V$_{18}$Cu$_{2}$NiP$_{3}$ (P3, no. 143) by r2SCAN+rVV10 → density of states within about 0.4 eV of the Fermi level 1.050 states/eV per atom
CrV$_{2}$MoN$_{4}$ (P3m1, no. 156) by PET-OMat-S (machine-learned potential) → bulk modulus 350 GPa
Bi6Se2S4Te3 (Cm) by HSE06+D3 → density 7.144 g/cm³, mean distance to the nearest neighbour 2.841 Å, lattice constant a 7.213 Å, lattice constant b 12.49 Å, lattice constant c 10.21 Å, β of the conventional cell 103.6 °
SrAuAs (P-6m2), (11-20) surface, 4.4 Å film by HSE → calculated band gap 0.58 eV
Nb$_{6}$MoCr(1 0 0) surface (I4/mmm, no. 139), 11.3 Å slab by GGA-PBEsol → work function 4.53 eV
ordered HfSe$_{1.5}$Te$_{0.5}$ (Cm, no. 8), neutral vacancy on the Se sublattice (site 2 of 6), supercell size: 36 atoms by rVV10 → density of states within about 0.4 eV of the Fermi level 0.343 states/eV per atom
Cs6TaNbPo8 (P-43m) by GGA-PBEsol → volume 48.4 Å³/atom
ZrCoGe (P4/nmm, no. 129) by WC → calculated band gap 0.00 eV
digallium pentatelluride (C2/m, no. 12), neutral Te-on-Ga antisite, supercell size: 35 atoms by r2SCAN+D3(BJ)-ATM → calculated widest gap near the Fermi level 0.587 eV, calculated gap between filled and empty levels 0.000 eV; vs measured: Ga2Te5 (I4/m): smallest direct gap = 1.36 eV (film, optical absorption corrected for scattering)
Sn$_{2}$GeSiO$_{8}$ (Imm2, no. 44) by r²SCAN → energy of formation -2.01 eV/atom
Li$_{2}$AgMnCl$_{6}$ (P1, no. 1) by GGA-PBEsol → largest spin moment on one atom 3.628 μB
Ba$_{2}$SrPd(0 1 0) surface (Immm, no. 71), 12.1 Å slab by SG4 → density of states within about 0.2 eV of the Fermi level 0.922 states/eV per atom
H$_{4}$CuBO$_{4}$Cl (P4/n, no. 85), Ge incorporated on the B sublattice, 1 in every 4 substituted by r2SCAN+D3(BJ) → substitution energy 3.08 eV
AlSCl (C2/m, no. 12) by TASK → calculated widest gap near the Fermi level 5.422 eV, calculated gap between filled and empty levels 5.422 eV
Ba$_{2}$MoCrO$_{6}$ (Fm-3m, no. 225) by r2SCAN+rVV10 (remark: doubtful) → density of states within about 0.4 eV of the Fermi level 0.248 states/eV per atom, spin polarisation near the Fermi level -99.17 %, largest spin moment on one atom 2.375 μB
famatinite-type Cu$_{3}$SbSe$_{4}$, Pb incorporated on the Cu sublattice (site 2 of 2), doped with 16.7% lead by GGA-PBEsol → density of states within about 0.4 eV of the Fermi level 0.528 states/eV per atom
NaNiSO4F (C2/c), neutral Na vacancy, 32-atom cell by GGA-PBEsol (remark: not the ground state) → calculated widest gap near the Fermi level 0.640 eV, calculated gap between filled and empty levels 0.054 eV
AlNbCN(11-20) surface (P3m1, no. 156), 9.7 Å slab by TASK → work function 3.08 eV
Ti$_{2}$Co (I4/mcm, no. 140) by HSE → density of states within about 0.4 eV of the Fermi level 0.762 states/eV per atom
Ca2Ti2S5O (Fmm2) by r²SCAN (remark: doubtful: the cell and its end members may not have kept one structure) → energy of mixing from CaTiO3 and CaTiS3 in the I4/mcm structure 54.31 meV/atom
Hg$_{6}$ZnSe$_{3}$Te$_{4}$ (Cm, no. 8), neutral Se-on-Hg antisite (site 5 of 6), pure-element reservoirs, 42-atom supercell by r²SCAN → defect formation energy 1.39 eV
Sr$_{6}$RhGa$_{2}$ (P-62m, no. 189) by PET-OMAD-S (machine-learned potential) → elastic constant C44 19.00 GPa, Poisson's ratio (Hill average) 0.300, longitudinal speed of sound in a polycrystal 3.043 km/s, transverse speed of sound in a polycrystal 1.628 km/s, elastic Debye temperature 169.3 K
gamma-SrRh$_{2}$As$_{2}$, Pb incorporated on the As sublattice, 1 in every 10 substituted by r2SCAN+rVV10 → density of states within about 0.4 eV of the Fermi level 0.603 states/eV per atom
CdAs$_{4}$ (P2$_{1}$/c, no. 14), Ge incorporated on the As sublattice (4-fold site), 1 in every 24 substituted by GGA-PBEsol → density of states within about 0.4 eV of the Fermi level 0.172 states/eV per atom